Calculated properties

ordered HfSe1.5S0.5, isolated sheet; DFT (r2SCAN); computed Eg: 0.9 eV
NaBaZrBiO6 (F-43m, cubic); revPBE; computed Eg: 1.4 eV
diantimony triselenide (Sb2Se3) (Pnma, orthorhombic), +2% (100) biaxial strain, out-of-plane dimension fixed; DFT-LDA; computed Eg: 0.7 eV [experiment: unstrained Sb2Se3 (Pnma): band gap 1.2 eV (300 K)]
Ir2GaAs (P-6m2); DFT (PBE); computed Eg: 0.0 eV
LaNi2Zn (P6_3/mmc, hexagonal), +2.4% (0001) biaxial strain, out-of-plane dimension fixed; DFT (PBEsol); computed Eg: 0.0 eV
GeSi11 (P-4m2), +3.6% biaxial strain in the (001) plane; HSEsol (remark: doubtful: the step to a band edge, which was taken from another method's bands, may not hold here); computed Eg: 0.5 eV
ZnSe (P4/nmm), +3% biaxial strain in the (001) plane; r2SCAN+D3(BJ); computed Eg: 1.5 eV [experiment: unstrained ZnSe (zincblende, F-43m): band gap 2.82 eV (direct)]
GeSi3C3Sn (P3m1, trigonal), at a pressure of 3 GPa; optB86b-vdW; computed Eg: 0.0 eV
ordered NaTa0.5Nb0.5O3 (Amm2, orthorhombic); mBJ; computed Eg: 4.9 eV
tetragonal hafnium(IV) oxide, at a pressure of 20 GPa; DFT (PBE); computed Eg: 4.6 eV [experiment: HfO2 (phase not stated) at ambient pressure: band gap 6.0 eV]
zinc-blende SiGe (F-43m), +1.5% biaxial strain in the (001) plane, other dimensions held; hybrid DFT (HSE06); computed Eg: 1.1 eV [experiment: Si0.5Ge0.5 (alloy, amorphous): optical gap 1.43 eV (film, hydrogenated a-Si,Ge:H, about 50 at.% Ge, magnetron sputtered, Tauc plot)]
NaAsSeTe (P3m1, trigonal); hybrid DFT (HSE06); computed Eg: 0.9 eV
strontium iron niobate (Sr2FeNbO6) (P4/mmm, tetragonal), lattice parameters set to Ba2FeNbO6 values; r2SCAN+rVV10; computed Eg: 0.0 eV [experiment: unstrained Sr2FeNbO6 (cubic double perovskite, Fm-3m): band gap 2.06 eV]
HgAl2S4 (I-4); DFT (r2SCAN); computed Eg: 2.5 eV
Ti2TaMoRu4 (P4/mmm, tetragonal); DFT (r2SCAN); computed Eg: 0.0 eV
WMoO6, sheet; HSE03; computed Eg: 0.8 eV
AlB7N8 (P-6m2); HSE06@PBE; computed Eg: 4.2 eV
molybdenum(IV) oxide (MoO2), isolated sheet, both in-plane lattice constants changed by +2%; hybrid DFT (HSE06); computed Eg: 1.1 eV
Mo2Ru3 (P-3m1, trigonal), at a pressure of 5 GPa; DFT (PBEsol); computed Eg: 0.0 eV
orthorhombic perovskite barium metatitanate, at a pressure of 3 GPa; DFT (PBE); computed Eg: 2.2 eV [experiment: BaTiO3 (tetragonal perovskite) at ambient pressure: band gap 3.2 eV (approximate value)]
ordered Hf0.5Zr0.5O2 (Pban, orthorhombic), +2% (100) biaxial strain, out-of-plane dimension fixed; DFT (PBEsol); computed Eg: 4.1 eV
Nb4TiCN4 (R3m, rhombohedral), at a pressure of 7.5 GPa; r2SCAN+D3(BJ)-ATM; computed Eg: 0.0 eV
gallium(III) fluoride (GaF3) (R-3c, rhombohedral), lattice parameters set to AlF3 values; DFT-LDA; computed Eg: 5.2 eV [experiment: unstrained GaF3 (R-3c): band gap 9.8 eV]
InAlO3 (R3c, rhombohedral), under biaxial strain of +2% in the (0001) plane; DFT (PBE); computed Eg: 2.1 eV
NbSeTe (P-6m2, hexagonal), ordered, space group P-6m2, 30% unlike pairs; rVV10; computed Eg: 0.0 eV
ordered Si0.25Ge0.75O2 (C2, monoclinic), under biaxial strain of -1.6% in the (010) plane; HSE06@PBE; computed Eg: 5.5 eV
Li8ZrO6 (R-3, rhombohedral); rSCAN; computed Eg: 5.6 eV
ordered Ga0.75Al0.25N (P-43m, cubic), under biaxial strain of +3% in the (110) plane; HSE06@PBE; computed Eg: 3.2 eV [experiment: Ga0.75Al0.25N (alloy): optical gap 4.2 eV (film, nanostructure, 10 K, approximate absorption edge, waveguide layer in GaN quantum dot heterostructure, photoluminescence excitation)]
r-BN (R3m); GW (G0W0 from PBE); computed Eg: 5.7 eV [experiment: optical gap 5.95 eV (3-layer polytype, 8 K, micro-photoluminescence)]
rhombohedral lithium metaniobate (R3c, rhombohedral), -0.8% [0001] uniaxial strain; HSE06@PBE; computed Eg: 5.5 eV [experiment: unstrained LiNbO3 (R3c): band gap 3.95 eV (optical absorption)]
cadmium dichloride (CdCl2) (R-3m, rhombohedral); LDA (VWN); computed Eg: 3.1 eV [experiment: band gap 6.4 eV (single crystal, near-normal-incidence reflectance)]
TiCu (C2/m, monoclinic); DFT-LDA; computed Eg: 0.0 eV